First-principles data

According to phonons alone in PBEsol, with the spins held in order, at 300 K, Gd₂Os₃Al (P6₃/mmc) has a phonon-limited electron MFP at 300 K of 0.9 nm and an intrinsic (phonon-limited) resistivity ρ at 300 K of 178.26 micro-ohm cm.
At the phonons alone in PBEsol, with the spins held in order, at 300 K level, τ-boride Co₂₀Al₃B₆ shows a phonon-limited electron MFP at 300 K of 7.0 nm and an intrinsic (phonon-limited) resistivity ρ at 300 K of 68.69 micro-ohm cm.
According to phonons alone in PBEsol, with the spins held in order, at 300 K, MnCo₅Al₄ (P4/mmm) has a phonon-limited electron MFP at 300 K of 42.5 nm and an intrinsic (phonon-limited) resistivity ρ at 300 K of 12.28 micro-ohm cm.
At the phonons alone in PBEsol, with the spins held in order, at 300 K level, Fe5Ge (P-3m1) shows a phonon-limited electron MFP at 300 K of 7.7 nm and an intrinsic (phonon-limited) resistivity ρ at 300 K of 25.52 micro-ohm cm.
At the phonons alone in PBEsol, with the spins held in order, at 300 K level, Th2Zn17-type Sm₂Fe₁₅Al₂ (remark: relaxed again to a volume 10% smaller than its try's) shows a phonon-limited electron MFP at 300 K of 2.3 nm and an intrinsic (phonon-limited) resistivity ρ at 300 K of 89.60 micro-ohm cm.
At the phonons alone in PBEsol, with the spins held in order, at 300 K level, Ni₅Pd₄ (I4/mmm) shows a phonon-limited electron MFP at 300 K of 65.5 nm and an intrinsic (phonon-limited) resistivity ρ at 300 K of 2.52 micro-ohm cm.
At the phonons alone in PBEsol, with the spins held in order, at 300 K level, MnAu (P4/mmm) shows a phonon-limited electron MFP at 300 K of 6.4 nm and an intrinsic (phonon-limited) resistivity ρ at 300 K of 20.78 micro-ohm cm.
At the phonons alone in PBEsol, with the spins held in order, at 300 K level, Fe₅Co₄ (I4/mmm) shows a phonon-limited electron MFP at 300 K of 58.8 nm and an intrinsic (phonon-limited) resistivity ρ at 300 K of 2.64 micro-ohm cm.
Experimentally, Fe5SiB2 (I4/mcm) has a resistivity of 120 μΩ cm (polycrystal, 295 K). At the phonons alone in PBEsol, with the spins held in order, at 300 K level, Fe₅SiB₂ (I4/mcm) shows a phonon-limited electron MFP at 300 K of 2.5 nm and an intrinsic (phonon-limited) resistivity ρ at 300 K of 69.09 micro-ohm cm.
At the phonons alone in PBEsol, with the spins held in order, at 300 K level, Ni2Pd (Immm) shows a phonon-limited electron MFP at 300 K of 63.7 nm and an intrinsic (phonon-limited) resistivity ρ at 300 K of 2.31 micro-ohm cm.